compound & space group & system & method & B$_{0}$ [GPa] & observed \\
\hline
IrRu$_{2}$Co & P-6m2, no. 187 & - & MACE-MPA-0 (machine-learned potential) & 320 & - \\
ZnMn & Pm-3m & - & PBEsol & 135 & - \\
Pb$_{4}$SnSe$_{3}$Te$_{2}$ & Cm, no. 8 & - & PET-OMAD-S (machine-learned potential) & 45 & - \\
YGa$_{3}$ & Pm-3m, no. 221 & on the lattice of YAl3 & LDA & 79 & - \\
Hg3S2Te & C2 & P1 order with 13% unlike pairs & MACE-MPA-0+D3(BJ) (machine-learned potential) & 24 & - \\
zinc blende SiSn & - & - & PBE & 55 & - \\
ReMoO$_{6}$ & P6/mmm, no. 191 & - & PET-OMAD-S (machine-learned potential) & 177 & - \\
MnInAl & Fmmm, no. 69 & - & PET-OMat-S (machine-learned potential) & 86 & - \\
Ga$_{2}$Al$_{3}$NAs$_{4}$ & I-4m2, no. 119 & - & PET-OMat-S (machine-learned potential) & 76 & - \\
L12 AuPd$_{3}$ & Pm-3m, no. 221 & - & PET-OMAD-S (machine-learned potential) & 173 & - \\
L12 TiZn$_{3}$ & Pm-3m, no. 221 & on the lattice of TiPd3 & optB88-vdW & 108 & - \\
zinc blende GaP & - & - & PBE & 76 & bulk modulus 88.7 GPa \\